Al3PSb2 (space group P3m1)
functional: PET-OMat-S (machine-learned potential)
remark: without LO-TO splitting
highest optical phonon frequency at Γ: 406 1/cm

orthorhombic tungsten diphosphide, -1% biaxial strain in the (001) plane
functional: r2SCAN
DOS near EF (about ±0.2 eV): 0.156 states/eV per atom
E_strained − E_unstrained: 3.919 meV/atom
mean in-plane normal stress in the tension-positive convention: -4.346 GPa

AlGa2NSb2 (space group Imm2)
functional: PBEsol
remark: without LO-TO splitting
highest optical phonon frequency at Γ: 530 1/cm

ZB gallium arsenide
functional: PBEsol+D3(BJ)
mean atomic volume: 22.4 A^3/atom
lab value: volume 22.59 Å³/atom (diffraction)